First-principles data

At the DFT-r2SCAN level, rhombohedral BaTiO3 (space group R3m) (+1.5% uniaxial strain along [11-20]) shows a volume of 13 Å³/atom. When unstrained BaTiO3 (R3m) is measured, the volume is 12.85 Å³/atom (diffraction).

At the optB86b-vdW level, CaPt3Al2 (space group P6/mmm) shows a volume of 18 Å³/atom.

At the MACE-MPA-0 (machine-learned potential) level, thortveitite-type Sc2Ge2O7 (space group #12) ((100) biaxial strain, ε = -3%) shows a volume of 12 Å³/atom.

At the DFT-PBEsol level, LaSe2 (space group Pma2) shows a volume of 25 Å³/atom.

At the PET-OMat-S+D3(BJ) (machine-learned potential) level, 1T-HfSe2 ((0001) biaxial strain, ε = -3.6%) shows a volume of 23 Å³/atom.

According to PET-MAD-S 1.6 (machine-learned potential), Fr2AgBiBr2Cl4 (space group I4/mmm) has a volume of 33 Å³/atom.

According to rVV10, FeMnS2 (space group #115) (remark: doubtful) has a volume of 18 Å³/atom.

At the PET-OMat-S (machine-learned potential) level, Cu4IrTa (space group #216) shows a volume of 13 Å³/atom.

According to DFT (LDA), Ga2AlNP2 (space group Imm2) has a volume of 16 Å³/atom.

According to DFT-r2SCAN, Au6Nb2Ta (space group #166) (under 2 GPa) has a volume of 17 Å³/atom.

At the BEEF-vdW level, ordered Cd0.2Hg0.6Zn0.2S (space group #160) (under 1 GPa) shows a volume of 26 Å³/atom.

According to DFT-r2SCAN, Mg2CdZn2O5 (space group R3m) has a volume of 13 Å³/atom.

According to vdW-DF3-opt2, SrMg2F6 (space group P-31m) has a volume of 14 Å³/atom.

At the PET-OMAD-S (machine-learned potential) level, NbSi3CGe3 (space group #38) shows a volume of 15 Å³/atom.

At the DFT (LDA) level, RbSiH2 (space group C2) shows a volume of 21 Å³/atom.

At the Stillinger-Weber (force field) level, Cd6Se5Te (space group #156) shows a volume of 29 Å³/atom.

According to rVV10, In2SnSe4 (space group #166) has a volume of 27 Å³/atom.

According to Stillinger-Weber (force field), Hg2Zn4Se4TeS (space group #8) has a volume of 25 Å³/atom.

According to DFT-HSE06, CaMgPb (space group P4/nmm) (at 2 GPa) has a volume of 27 Å³/atom.

According to r2SCAN+rVV10+SOC, ordered Mg0.25Hg0.75S (space group #12) has a volume of 21 Å³/atom.

According to DFT-PBEsol, ordered Sn0.5Si0.5O2 (space group #65) (under 5 GPa) has a volume of 10 Å³/atom.

According to DFT-r2SCAN, MgZnO2 (space group P-4m2) has a volume of 12 Å³/atom.

According to DFT-HSE06, ordered Al0.5In0.5Zr2C (space group #187) has a volume of 18 Å³/atom.

According to DFT-PBEsol, AgNi2V (space group #123) has a volume of 13 Å³/atom.